Computed values

HSE06@PBE run on monoclinic ZrO2 in P21/c, (001) surface, 7.8 Å film finished: calculated band gap = 5.82 eV [measured: bulk ZrO2 (P21/c): band gap 5.5 eV]
GGA-PBEsol run on Ni5Pd, thin (100)-oriented layer, ~8 Å thick ({110} of the parent cubic lattice) finished: work function = 4.66 eV
GGA-PBEsol run on HfZrTi2Ge2Si6 in C2 finished: density of states within about 0.4 eV of the Fermi level = 0.342 states/eV per atom, energy of mixing from HfTiGeSi3 and ZrTiGeSi3 in the C2 structure = 0.003 meV/atom
GGA-PBEsol run on Cd2SeTe in P3m1, (11-20) surface, 4.4 Å film finished: ionization potential = 5.72 eV